DFT results

According to r2SCAN, MgZn2Rh3O8 (space group R-3m) has a bulk modulus of 186 GPa.

At the r2SCAN level, A15 Nb3Rh shows a bulk modulus of 213 GPa.

According to r2SCAN, In4Sn3O12 (space group P-1, No. 2) has a bulk modulus of 181 GPa.

According to r2SCAN+rVV10, CH6MnN10 (space group P2_1/c, No. 14) has a bulk modulus of 20 GPa.

According to r2SCAN, Cu2Zn7 (space group P-31m, No. 162) has a bulk modulus of 108 GPa.

According to r2SCAN+U, Mg(VO)2(PO4)2 (space group C2/m) has a bulk modulus of 73 GPa.

At the r2SCAN+rVV10 level, CoTeSe2 (space group P2_1/m, No. 11) shows a bulk modulus of 30 GPa.

At the r2SCAN level, Ti2Fe2Ir2ZnAl (space group P-4m2) shows a bulk modulus of 191 GPa.

According to r2SCAN, Y2MgGe2 (space group P4/mbm, No. 127) has a bulk modulus of 78 GPa.

At the r2SCAN level, La2B3C2 (space group P2/m, No. 10) shows a bulk modulus of 88 GPa.

At the r2SCAN level, Y2Au3Al4Si2 (space group Cmmm, No. 65) shows a bulk modulus of 113 GPa.

Measurements on CrN (Pnma) find a bulk modulus of 243 GPa (zero-pressure modulus from compression). At the r2SCAN level, chromium nitride (space group I4_1md, No. 109) shows a bulk modulus of 230 GPa.